{"formula": "ordered W0.5Mo0.5O3", "sg": "P4/mmm", "case": "at 2.5 GPa", "xc": "MACE-MPA-0 (machine-learned potential)", "volume [Å³ per atom]": 14.2}
{"formula": "RhCo2", "sg": "P-6m2", "case": "+2% uniaxial strain along [0001]", "xc": "PBE", "volume [Å³ per atom]": 12.4}
{"formula": "SrCu2O2", "sg": "I41/amd", "case": "-1% biaxial strain in the (110) plane", "xc": "r2SCAN", "volume [Å³ per atom]": 14.6}
{"formula": "beta-MgPd3", "sg": "Pm-3m", "xc": "PBEsol", "volume [Å³ per atom]": 14.9}
{"formula": "WRuN2", "sg": "Cc", "xc": "PBEsol", "volume [Å³ per atom]": 10.4}
{"formula": "MgCd3Hg3Te7", "sg": "R3m", "case": "-1% biaxial strain in the (0001) plane", "xc": "PBEsol", "volume [Å³ per atom]": 33.9}
{"formula": "WMoS2Te2", "sg": "P3m1", "case": "+3% biaxial strain in the (0001) plane", "xc": "PET-OMat-S+D3(BJ) (machine-learned potential)", "volume [Å³ per atom]": 21.4}
{"formula": "InAlAsBi", "sg": "P3m1", "xc": "LDA", "volume [Å³ per atom]": 29.0}
{"formula": "InScAl2O6", "sg": "P2_1/c", "xc": "SevenNet-0+D3(BJ) (machine-learned potential)", "volume [Å³ per atom]": 11.0}
{"formula": "Fe5Ni3", "sg": "Cmmm", "case": "-1.2% biaxial strain in the (100) plane", "xc": "LDA", "volume [Å³ per atom]": 9.9}
{"formula": "rock-salt BaSe", "sg": "Fm-3m", "case": "at 1 GPa", "xc": "PBE+D3(BJ)", "volume [Å³ per atom]": 34.9, "lab value": "BaSe (Fm-3m) at ambient pressure: volume 35.94 Å³/atom (diffraction)"}
{"formula": "K3ZnH5", "sg": "I4/mcm", "xc": "PET-OMat-S (machine-learned potential)", "volume [Å³ per atom]": 17.8, "lab value": "volume 17.83 Å³/atom (diffraction)"}
{"formula": "fcc Ir", "xc": "LDA", "volume [Å³ per atom]": 13.9, "lab value": "volume 14.15 Å³/atom (diffraction)"}
{"formula": "CsRbH2", "sg": "R-3m", "xc": "PBE", "volume [Å³ per atom]": 30.4}
{"formula": "BaCo2SbBi", "sg": "P4/nmm", "xc": "PBE", "volume [Å³ per atom]": 22.8}
{"formula": "MgGeO3", "sg": "I4/mcm", "case": "at 2.5 GPa", "xc": "SevenNet-l3i5 (machine-learned potential)", "volume [Å³ per atom]": 9.8, "lab value": "MgGeO3 (C2/c) at ambient pressure: volume 10.88 Å³/atom (293 K, diffraction)"}